Within r2SCAN+D3(BJ), ordered Mg₀.₂₅Zn₀.₇₅O (Amm2) (uniaxial [010] strain of -3.6%, laterally clamped) is found to have a calculated electronic band gap of 1.76 eV. Experimentally, Mg0.25Zn0.75O (alloy, P63mc) has a band gap of 3.83 eV (film, optical absorption).
AlGa₂P₃ (Cc) (uniaxially strained by +1.5% along [001]) was studied in HSE06@PBE, where its calculated electronic band gap equals 2.22 eV.
Within DFT-PBE, TaTiCSi (R3m) is found to have a calculated electronic band gap of 0.00 eV.
LaScBiAlO6 (R3) (+5.4% shear strain between [11-20] and [1-100]) was studied in GW (G0W0 from PBE), where its calculated electronic band gap equals 3.54 eV.
Within DFT-HSE06, rock-salt BaS (Fm-3m) is found to have a calculated electronic band gap of 3.02 eV. Experiment gives it a band gap of 3.81 eV (an indirect gap, at an unstated temperature).
Within DFT-PBE, La₂LuO₉Y₃ (Cm) (-1% (100) biaxial strain) is found to have a calculated electronic band gap of 3.64 eV.
CrKLaO₄ (I4mm) (at the lattice parameters of KLaMoO₄) was studied in DFT-PBE, where its calculated electronic band gap equals 0.00 eV.
GeIn₂O₇Si (Cm) was studied in PBEsol0, where its calculated electronic band gap equals 4.62 eV.
Within DFT-r2SCAN, AsGa₃P₂ (P3m1) is found to have a calculated electronic band gap of 1.48 eV.
Hf₂MoSi₆ (I4/mmm) (at the lattice parameters of W₂MoSi₆) was studied in DFT-r2SCAN, where its calculated electronic band gap equals 0.00 eV.
Fe₅Ni₂Pd₂Pt (P4mm) (at the lattice parameters of Fe₅Co₂PtNi₂) was studied in rSCAN, where its calculated electronic band gap equals 0.00 eV.
O₄ScTa (I-4m2) (at the lattice parameters of YTaO₄) was studied in DFT-HSE06, where its calculated electronic band gap equals 3.98 eV.
Within DFT (LDA), Ge₂Th₃ (P4/mbm) is found to have a calculated electronic band gap of 0.00 eV.
Mg2SSe (R-3m) was studied in vdW-DF-cx, where its calculated electronic band gap equals 2.08 eV.
Ir2Au2Ga3Sn3 (Pm) was studied in DFT-PBE, where its calculated electronic band gap equals 0.00 eV.
Within DFT-HSE06, ordered Hf₀.₅Ti₀.₅O₂ (Cmmm) is found to have a calculated electronic band gap of 3.70 eV. In experiments on Hf0.5Ti0.5O2 (orthorhombic, Pbcn), the optical gap is 3.42 eV (film, annealed, indirect allowed transition, XPS Hf:Ti 0.38:0.62, optical absorption).
Within DFT-PBEsol, HfRu₂Y (P4/mmm) ((001) in-plane biaxial strain of -3.6%, no out-of-plane cell relaxation) is found to have a calculated electronic band gap of 0.00 eV.
ordered GaTe₀.₂₅Se₀.₇₅ (P3m1) was studied in GW (G0W0 from PBE), where its calculated electronic band gap equals 1.15 eV.
Within HSE06@PBE, Ag₃CsO₂ (P-3m1) (-0.8% (0001) biaxial strain) is found to have a calculated electronic band gap of 2.53 eV.
SnO2 (I4/mmm) was studied in DFT-PBEsol, where its calculated electronic band gap equals 1.72 eV. In experiments on SnO2 (phase not stated), the band gap is 3.6 eV (bulk, approximate).
Within DFT-PBEsol, HfO₆RuSn₂ (P4/mmm) (at 16 GPa) is found to have a calculated electronic band gap of 0.00 eV.
Within DFT-PBE, AlFeLa₂O₆ (P4/mmm) is found to have a calculated electronic band gap of 0.00 eV.
InO₃Sc (R32) was studied in DFT-r2SCAN, where its calculated electronic band gap equals 3.37 eV.
Within LDA (VWN)+SOC, a sheet of TiSe2 (-2% biaxial strain in its plane) is found to have a calculated electronic band gap of 0.00 eV.
Within DFT-r2SCAN, a sheet of GeSnS2Se2 (-1.2% uniaxial strain along a shortest lattice vector) is found to have a calculated electronic band gap of 0.57 eV.
ordered Mg₀.₅Zn₀.₅S₀.₇₅Se₀.₂₅ (P3m1) (-0.8% (0001) biaxial strain) was studied in DFT-HSE06, where its calculated electronic band gap equals 3.06 eV.
Within HSEsol, O₂SSc₂ (P6₃/mmc) (uniaxially strained by +1.5% along [1-100]) is found to have a calculated electronic band gap of 3.15 eV.
TiNb7N8 (Pmmm) was studied in vdW-DF-C09, where its calculated electronic band gap equals 0.00 eV.
Within DFT (LDA), MgZnPI (P3m1) is found to have a calculated electronic band gap of 0.91 eV.
Within DFT-PBEsol, AlB₄Zr (Pmmm) (-1% (001) biaxial strain) is found to have a calculated electronic band gap of 0.00 eV.
Within GW (G0W0 from PBE), BAlN2 (P3m1) is found to have a calculated electronic band gap of 5.61 eV.
MgZnAl4S8 (F-43m) (on the lattice of MgZnAl4Se8) was studied in HSE06@PBE, where its calculated electronic band gap equals 2.90 eV.